First-principles data

Measurements on CdS (P63mc) find a longitudinal speed of sound of 4.5 km/s (300 K) and a transverse speed of sound of 1.8 km/s (300 K). Measurements on CdS (hexagonal, P63mc) find a Poisson's ratio of 0.38 (polycrystal, 293 K). Measurements on CdS (wurtzite, P63mc) find a Debye temperature of 215 K (calorimetric, low-temperature limit). With DFT-PBE, we obtain for zincblende cadmium monosulfide a Poisson's ratio from the Hill-averaged bulk and shear moduli of 0.354, a longitudinal sound velocity v$_{l}$ (polycrystalline) of 4.096 km/s, an isotropic aggregate V$_{S}$ of 1.946 km/s and a Debye temperature from elastic wave velocities of 219.7 K.
With DFT (LDA), we obtain for the (111) surface plane of L12 Fe$_{3}$Ge (6.2 Å thick) an E$_{vac}$ − E$_{F}$ of 4.6 eV.
As measured, MgGeO3 (R-3) has a volume of 9.67 Å³/atom (diffraction). With DFT-r2SCAN, we obtain for ilmenite-type magnesium metagermanate [R-3, no. 148] a mean atomic volume of 10 A^3/atom.
With DFT-PBE, we obtain for NiSn$_{4}$ [Ccce, no. 68] (remark: doubtful: it includes the strain energy of another functional's geometry) a heat of formation of -0.1 eV/atom.
Calculations on ZrTa$_{2}$ [I4/mmm, no. 139] with DFT (LDA) yield a density of states within about 0.2 eV of the Fermi energy of 1.303 states/eV per atom and a Fermi velocity averaged over the Fermi surface of 3.638 10⁵ m/s.
With TPSS, we obtain for IrCo$_{2}$NiAl$_{4}$ [Pmmm, no. 47] (remark: doubtful: it includes the strain energy of another functional's geometry) a heat of formation of -0.7 eV/atom.
Calculations on a 2D sheet of WSeTe [P6$_{3}$mc, no. 186] (2-layer stack) with PBE+D3(BJ) (remark: doubtful) yield an ionization potential (IP) of 4.0 eV.
Calculations on the (100) surface plane of TiCu [Pnma, no. 62] (10.4 Å thick) with DFT-r2SCAN yield an E$_{vac}$ − E$_{F}$ of 3.4 eV.
Calculations on the (001) surface plane of villiaumite (sodium fluoride) (11.4 Å thick) with RPBE yield a γ$_{surf}$ of 0.3 J/m^2.
Calculations on TiGeSi [Fdd2, no. 43] with DFT-r2SCAN yield a density of states within about 0.4 eV of the Fermi energy of 0.331 states/eV per atom.
Calculations on the (010) surface plane of YIn$_{2}$N$_{3}$ [Immm, no. 71] (9.7 Å thick) with DFT-r2SCAN yield a calculated min. direct gap of 0.684 eV.
Calculations on the (100) surface plane of indium monobismuthide [P4/nmm, no. 129] (12.2 Å thick) with DFT-PBE (remark: doubtful) yield a density of states within about 0.2 eV of the Fermi energy of 0.475 states/eV per atom.
Calculations on substitutional Ge on the In site (GeIn) (5-fold site) in diindium trioxide [R3m, no. 160] (1-in-14 replacement) with DFT-PBEsol (remark: doubtful) yield an energy of substitution of -0.8 eV.
Calculations on a neutral vacant C site (VC) (site 4 of 4) in ZrSi$_{5}$C$_{6}$ [R3, no. 146] (24-atom supercell, referenced to the pure elements) with PET-OMat-S (machine-learned potential) yield a defect formation energy of 2.8 eV.
Calculations on Zr2TiS3Se3 [R3] with PBE+D3(BJ) (remark: doubtful: the gap is so narrow that the bands may be crossed or inverted) yield a calculated min. direct gap of 0.643 eV.
Calculations on the (111) surface of Ti3Ag [Pm-3m] (11.7 Å film) with DFT-PBE (remark: doubtful: it includes the strain energy of another functional's geometry) yield a γ$_{surf}$ of 1.7 J/m^2.
With DFT-PBE, we obtain for the (010) surface plane of AgCuGeSe$_{3}$ [Cm, no. 8] (8.2 Å thick) a calculated min. direct gap of 0.599 eV.
With DFT-PBE, we obtain for substitutional Cr on the Mo site (CrMo) in ordered W$_{0.5}$Mo$_{0.5}$S$_{2}$ [P-6m2, no. 187] (1-in-4 replacement) (remark: doubtful: it includes the strain energy of another functional's geometry) an energy of substitution of 0.9 eV.
With DFT-PBE, we obtain for the (100) surface plane of Ni$_{2}$InSb [Pmn2$_{1}$, no. 31] (3.8 Å thick) a γ$_{surf}$ of 0.8 J/m^2.
Calculations on GaNbSi$_{2}$ [P2$_{1}$, no. 4] with MACE-MPA-0 (machine-learned potential) (remark: without LO-TO splitting) yield a maximum zone-center phonon frequency (no LO-TO splitting) of 307 1/cm.
Calculations on Hg8SSeTe6 [Pmm2] with Stillinger-Weber (force field) yield a bulk modulus of 45 GPa.
With DFT-r2SCAN, we obtain for the (100) surface plane of Co$_{3}$Pd [Imm2, no. 44] (7.7 Å thick) a magnetic moment per atom of 1.5 μB/atom.
With DFT-PBE, we obtain for substitutional As on the S site (AsS) in ordered Ag$_{2}$S$_{0.5}$Se$_{0.5}$ [Amm2, no. 38] (1-in-4 replacement) an energy of substitution of 1.1 eV.
Measurements on CoFe (Pm-3m) find an ordered moment of 2.9 μB (for Fe, ordered alloy, neutron diffraction and magnetometer). Calculations on CoFe [Imma, no. 74] with DFT-PBEsol yield a density of states within about 0.2 eV of the Fermi energy of 0.694 states/eV per atom, a Fermi velocity averaged over the Fermi surface of 3.723 10⁵ m/s, a DOS spin polarization near E$_{F}$ of -57.26 % and a maximum site-projected spin moment of 2.622 μB.